trigonal Co₃IrRu₃ [P3m1], iron atom occupying a cobalt lattice site (site 6 of 6), 16.7% Fe | DFT-HSE06 | DOS within ~0.4 eV of EF 0.524 states/eV per atom | spin polarisation in the vicinity of the Fermi level 0.98 % | net spin magnetic moment per cell 14.88 Bohr magnetons | largest single-site spin moment (m_max) 3.370 Bohr magnetons
tetragonal Ag₅Zr [P4/mmm], cadmium atom occupying a silver lattice site (site 3 of 3), 1 in 20 | r²SCAN+rVV10 | DOS within ~0.4 eV of EF 0.475 states/eV per atom
tetragonal Cu₉Ga₂Zn [P4/mmm], neutral copper vacancy (site 1 of 4), 48-atom cell | DFT-PBEsol | DOS within ~0.4 eV of EF 0.292 states/eV per atom
SrCaPt8B2 [P-31m], neutral Pt vacancy (13-fold site), 36-atom cell | DFT-HSE06 | DOS within ~0.4 eV of EF 0.326 states/eV per atom
B8 AlAs, antimony atom occupying an arsenic lattice site, 1 in 18 | OFR2 (remark: doubtful) | DOS within ~0.4 eV of EF 0.214 states/eV per atom
D019 Fe3Ge [P63/mmc] | DFT-r2SCAN | DOS within ~0.4 eV of EF 0.572 states/eV per atom | spin polarisation in the vicinity of the Fermi level -26.90 % | largest single-site spin moment (m_max) 2.625 Bohr magnetons [measured: ordered moment 2 μB (hexagonal kagome, Mn3Sn type, for Fe)]
rhombohedral IrMg₄Rh₃ [R-3m] | HSE12s | DOS within ~0.4 eV of EF 0.359 states/eV per atom
rocksalt MnN, fluorine atom occupying a nitrogen lattice site, 1 in 16 | DFT-r2SCAN (remark: not the ground state) | DOS within ~0.4 eV of EF 0.382 states/eV per atom | spin polarisation in the vicinity of the Fermi level 41.09 % | net spin magnetic moment per cell 60.72 Bohr magnetons | largest single-site spin moment (m_max) 3.555 Bohr magnetons
monoclinic Ge₃La₂Pt₂ [P2₁/m], potassium atom occupying a lanthanum lattice site (9-fold site), 1 in 8 | r²SCAN+SOC | DOS within ~0.4 eV of EF 0.376 states/eV per atom
Hf4CN2 [P1] | HISS | DOS within ~0.4 eV of EF 0.228 states/eV per atom
rhombohedral CGeSi₃ [R3m], gallium atom occupying a silicon lattice site (site 3 of 6), 1 in 18 | DFT (LDA) | DOS within ~0.4 eV of EF 0.133 states/eV per atom
Au3Ag7Ga [P3] | HSE12s | DOS within ~0.4 eV of EF 0.242 states/eV per atom
D019 MoCo3 [P63/mmc], Nb substituting for Co, 1 in 18 | DFT-PBEsol | DOS within ~0.4 eV of EF 1.073 states/eV per atom | net spin magnetic moment per cell 0.000 Bohr magnetons | largest single-site spin moment (m_max) 0.000 Bohr magnetons
tetragonal Ca₂Ge₃NiPt₄ [P-4m2], neutral interstitial hydrogen, 30-atom cell | optPBE-vdW | DOS within ~0.4 eV of EF 0.578 states/eV per atom
orthorhombic AgCa₂Si₃ [Fmmm], arsenic atom occupying a silicon lattice site (site 2 of 2), 1 in 12 | DFT-r2SCAN | DOS within ~0.4 eV of EF 0.232 states/eV per atom
orthorhombic AsB₂Nb₅ [Fmmm], neutral boron vacancy, 32-atom cell | DFT-PBEsol | DOS within ~0.4 eV of EF 0.426 states/eV per atom
cubic CoInSb [F-43m], iridium atom occupying a cobalt lattice site, 1 in 8 | GAM | DOS within ~0.4 eV of EF 0.751 states/eV per atom
tetragonal AlCo₈Ni₆Ru [I4/mmm] | SOGGA | DOS within ~0.4 eV of EF 1.273 states/eV per atom | spin polarisation in the vicinity of the Fermi level -48.15 % | largest single-site spin moment (m_max) 1.427 Bohr magnetons
orthorhombic GaLa₂Rh₄Sn₃ [C222], bismuth atom occupying a tin lattice site (4-fold site), 1 in 9 | DFT-r2SCAN | DOS within ~0.4 eV of EF 0.640 states/eV per atom
TiCuB [Cmcm], Ga substituting for B, 1 in 10 | r²SCAN+D3(BJ)-ATM | DOS within ~0.4 eV of EF 0.314 states/eV per atom
keithconnite (Pd₂₀Te₇), cadmium atom occupying a palladium lattice site (site 3 of 4), 1 in 20 | r²SCAN+rVV10 | DOS within ~0.4 eV of EF 0.419 states/eV per atom
AgAl [R-3m], Ga substituting for Al (next to 3 Ag and 9 Al), 1 in 16 | DFT-r2SCAN | DOS within ~0.4 eV of EF 0.257 states/eV per atom
cubic CaPPt [P2₁3], neutral phosphorus vacancy, 24-atom cell | DFT-PBEsol (remark: doubtful: the average over energy may be far from the value at the Fermi level itself, and can even change the other way) | DOS within ~0.4 eV of EF 0.444 states/eV per atom
Hf6Zr2Ti2Se19Cl, sheet | DFT-HSE06 | DOS within ~0.4 eV of EF 0.226 states/eV per atom